{"compound": "LiNbO3-type FeScO3", "space_group": "R3c", "method": "r²SCAN", "density [g/cm³]": 4.57, "energy above competing phases [meV/atom]": 37, "cohesive energy [eV/atom]": 6.18}
{"compound": "Sc4Fe3CuSn4", "space_group": "Pm", "method": "r²SCAN", "shear modulus [GPa]": 45, "Young's modulus [GPa]": 115}
{"compound": "FePtIrTe5", "space_group": "P3m1", "method": "r²SCAN", "density [g/cm³]": 8.35, "energy above competing phases [meV/atom]": 71, "cohesive energy [eV/atom]": 3.87, "states at Fermi level [per eV per atom]": 0.21}
{"compound": "Sr3Sc2O6", "space_group": "Cmcm", "system": "(100) surface", "method": "r²SCAN", "surface energy [J/m2]": 0.86}
{"compound": "CaNiSnN2", "space_group": "P2_1/m", "method": "r²SCAN", "volume [Å³/atom]": 12.7}
{"compound": "ZrSi2S6", "space_group": "P2/m", "method": "r²SCAN+D4", "net moment [μB/atom]": 0.00}
{"compound": "La2YCuO5", "space_group": "P2_1/m", "method": "r²SCAN", "density [g/cm³]": 5.83, "energy above competing phases [meV/atom]": 58, "cohesive energy [eV/atom]": 6.50}
{"compound": "Fe6Zn", "space_group": "I4/mmm", "method": "r²SCAN", "largest atomic moment [μB]": 2.83, "magnetisation [T]": 2.20, "size of the spin polarisation at Fermi level [%]": 51, "lead of parallel spins over the best other order [meV per magnetic atom]": 35}
{"compound": "cubic PbZrO3", "space_group": "Pm-3m", "method": "r²SCAN", "density [g/cm³]": 7.99, "energy above competing phases [meV/atom]": 92, "cohesive energy [eV/atom]": 6.06, "experimental value": "density 7.9826 g/cm³ (cubic perovskite, 520 K, X-ray density from lattice constant)"}
{"compound": "YZr2Te3", "space_group": "Imm2", "method": "r²SCAN+rVV10", "energy of formation [eV/atom]": -1.21}
{"compound": "MnP", "space_group": "F-43m", "method": "r²SCAN", "bulk modulus [GPa]": 72, "experimental value": "MnP (MnP-type orthorhombic, Pnma): bulk modulus 116 GPa (high-pressure diffraction)"}
{"compound": "Pb3(AsO4)2", "space_group": "C2/c", "method": "r²SCANh", "energy to give off solid PbO [eV per formula unit of PbO]": 0.68}